How well do first-principles methods describe YCo12B6 (R-3m)?

Net moment: calculated: DFT (PBE) 0.369 μB/atom; DFT (r2SCAN) 0.505 μB/atom | lab: 0.278 μB/atom
Lattice constant a: calculated: DFT (PBE) 9.38 Å | lab: 9.443 Å (SrNi12B6 type, 298 K); 9.437 Å (SrNi12B6 type, 298 K); 9.435 Å (SrNi12B6 type, 298 K)
Lattice constant c: calculated: DFT (PBE) 7.398 Å | lab: 7.435 Å (SrNi12B6 type, 298 K)